Crystal, Space group, Case, Method, Remark, Result, lab value
CsO3Cl, P21/m, -, HSE06@PBE, -, calculated energy band gap 7.2 eV, -
magnesium tin nitride MgSnN2, P3m1, at a pressure of 16 GPa, HSE06, -, calculated minimum direct band gap 1.227 eV, "MgSnN2 (alloy, Fm-3m) at ambient pressure: band gap 2.3 eV"
Co4VGeO8, P1, -, PBE+U, -, ΔEf -1.7 eV per atom, -
ordered W0.5Mo0.5Si2, C2/m, +0.75% biaxial strain parallel to (001), MACE-MPA-0 (machine-learned potential), -, mean atomic volume 14 A^3/atom, -
SnGe3, P-3m1, +1.6% biaxial strain in the (0001) plane, PBEsol, without LO-TO splitting, top zone-centre optical mode 264 cm^-1, -
Ag2CaNI, P4/mmm, -, PET-MAD-S 1.6 (machine-learned potential), -, mean atomic volume 20 A^3/atom, -
ordered CuCl0.6Br0.4, Immm, -, GFN1-xTB (tight binding), -, electron effective mass 0.27 mₑ, -
KScF4, I-4m2, -, B3LYP, -, calculated energy band gap 8.3 eV, -
ordered Ga0.5Al0.5, Cmmm, -, PBEsol, -, D(E) averaged from about 0.2 eV below to about 0.2 eV above EF 0.387 states/eV per atom, -
HCrO2, Pm, +2.4% axial strain in the [001] direction, PBEsol, -, longest Cr–neighbour distance in the first coordination sphere 1.997 Å; average Poisson strain -0.698 %, -
ScGaAl2O6, Cm, -, MACE-MPA-0 (machine-learned potential), -, ΔEf -3.0 eV per atom, -
indium oxide In2O, Pn-3m, -, LDA, -, mean atomic volume 20 A^3/atom, -
LaLuTa2O8, C2, "-3.6% biaxial strain in the (100) plane, other dimensions held", PBEsol, -, electron effective mass 1.51 mₑ, -
strontium tin sulfide SrSnS3, Pnma, +3% axial strain in the [100] direction, PBE+D3(BJ), -, hole eff. mass (directional harmonic avg.) 0.841 mₑ; E(ε) − E(0) 3.234 meV atom⁻¹; uniaxial stress (tension positive) 1.431 GPa, -
ordered In0.75Ga0.25As0.25Sb0.75, Pmm2, -, PBEsol, -, lattice parameter along the a axis 4.455 Å; lattice parameter b 4.467 Å; cell length c 12.64 Å; crystal density 5.638 g cm⁻³; mean nearest-neighbor separation 2.707 Å, -
4H-GaSe, -, +1.2% biaxial strain parallel to (0001), r²SCAN+D3(BJ)-ATM, -, E(ε) − E(0) 2.697 meV atom⁻¹; average of the two in-plane principal stresses (tension taken as positive) 1.422 GPa, -
LaLuAl2O6, Pmma, -1.2% biaxial strain in the (010) plane, SevenNet-0 (machine-learned potential), -, E(ε) − E(0) 3.851 meV atom⁻¹; average of the two in-plane principal stresses (tension taken as positive) -4.899 GPa, -
BiNiO3, R3c, -, SevenNet-l3i5 (machine-learned potential), doubtful: it relaxed to a cell whose proportions differ from the given one's by over 8%, mean atomic volume 13 A^3/atom, -
Ge3C, P-4m2, +1% axial strain in the [100] direction, PW91, -, D(E) averaged from about 0.2 eV below to about 0.2 eV above EF 0.104 states/eV per atom, -
ordered HfTe0.5Se0.5S, -, freestanding sheet, PBEsol, -, hole eff. mass (directional harmonic avg.) 0.194 mₑ, -
GeSi3C, Cm, -, GFN1-xTB (tight binding), -, D(E) averaged from about 0.2 eV below to about 0.2 eV above EF 0.055 states/eV per atom, -
Co4GeSi3, R3, at 16 GPa, LDA, -, lattice parameter along the a axis 6.096 Å; cell length c 7.515 Å; crystal density 8.087 g cm⁻³; mean nearest-neighbor separation 2.265 Å; minimum first-shell distance around Co 2.255 Å; longest Co–neighbour distance in the first coordination sphere 2.687 Å, -
magnesium sulfide MgS, P63mc, -2.4% biaxial strain parallel to (0001), PBE+D3, -, E(ε) − E(0) 8.599 meV atom⁻¹; average of the two in-plane principal stresses (tension taken as positive) -2.537 GPa, -
TiSn2S6, -, sheet, r²SCAN+rVV10, -, IP 6.7 eV, -